Computed values

compound; space group; case; theory; calculated direct gap Eg,dir [eV]; observed
alpha-GeS; -; under uniaxial strain of +1% in the [001] direction; GLLB-SC; 2.017; unstrained GeS (Pnma): smallest direct gap 1.6 eV (single crystal, room-temperature absorption)
Sc₃Al₂N₅; I4/mmm; -; HSE06+D3(BJ)-ATM; 1.156; -
SnCdO₂; Cm; at the lattice parameters of SnGeO₂; rev-vdW-DF2; 1.794; -
rock-salt NaF; -; [001]–[110] shear strain: +3%; PBE+D3; 6.252; unstrained NaF (Fm-3m): band gap 11.5 eV
GaP; F4̄3m; at the lattice parameters of GaAs; LDA (VWN); 0.345; unstrained GaP (zincblende, F-43m): smallest direct gap 2.8 eV (Γ15v to Γ1c)
BaSrTiPbO₆; Pmm2; -; HSEsol; 3.153; -
Y₂InGaO₆; P6̄m2; -; GGA-PBE; 2.506; -
GeSiO₄; Cmmm; +3% strain along the [010] axis, no transverse cell relaxation; GGA-PBEsol; 2.667; -